Al₃As₂Sb (I-4m2, no. 119), [001] axis strained by +1.5%, remaining dimensions unchanged by r2SCAN meta-GGA -> calculated energy band gap 1.50 eV
Ba2TiSnO6 (Fm-3m) by WC -> calculated energy band gap 2.90 eV
AlB₃N₄ (Imm2, no. 44) by HSE03 -> calculated energy band gap 3.65 eV
GeO₄PbRb₂ (C2, no. 5) by PBE0@PBE -> calculated energy band gap 4.59 eV
Sn5SSe4 (Immm) by r2SCAN meta-GGA -> calculated energy band gap 0.00 eV
C₅Nb₃W₃ (Cm, no. 8), (001) biaxial strain, ε = -1.6% by DFT (PBEsol) -> calculated energy band gap 0.00 eV
AlNbO₈TaY (P2, no. 3), using the YScTaNbO₈ cell parameters by mBJ -> calculated energy band gap 4.05 eV
Ba2ZrSnO6 (P4/mmm), +1% uniaxial strain along [100] by HSE06@PBE -> calculated energy band gap 3.90 eV; vs measured: unstrained BaZr0.5Sn0.5O3 (alloy, Pm-3m): band gap = 4.2 eV (UV-vis diffuse reflectance at room temperature)
Ir₂MgO₄ (Fd-3m, no. 227), (001) biaxial strain, ε = +2% by HSE06@PBE -> calculated energy band gap 2.54 eV
Pb2ZrTiO6 (Amm2) by PBE0 -> calculated energy band gap 4.35 eV
GePbSSe (Pmc2₁, no. 26), -1.5% biaxial strain parallel to (010), zero out-of-plane strain by HSE06@PBE -> calculated energy band gap 1.14 eV
Cd₃S₅Se₃Zn₅ (Cm, no. 8), ε_[010] = -0.8%, uniaxial by DFT (PBE) -> calculated energy band gap 1.06 eV